DFT results

compound	space group	functional	RPA equilibrium volume [Å³ per atom]	measured
Li2O	P-62m	the RPA on the volume (on r²SCAN's orbitals)	7.47	Li2O (Fm-3m): volume = 8.18 Å³/atom (diffraction)
TbH3 (terbium trihydride)	Pm-3n, cubic	the RPA on the volume (on r²SCAN's orbitals)	8.60	-
Al12La5	I-4m2, tetragonal	the RPA on the volume (on r²SCAN's orbitals)	23.87	-
Co3Ge	Cmcm, orthorhombic	the RPA on the volume (on r²SCAN's orbitals)	11.28	-
ThCo2Si2	I4/mmm	the RPA on the volume (on r²SCAN's orbitals)	15.70	-
AlPO4 (aluminum phosphate)	I-4, tetragonal	the RPA on the volume (on r²SCAN's orbitals)	15.44	volume = 12.94 Å³/atom (diffraction)
MgSO3·5H2O	P-1, triclinic	the RPA on the volume (on r²SCAN's orbitals)	8.80	-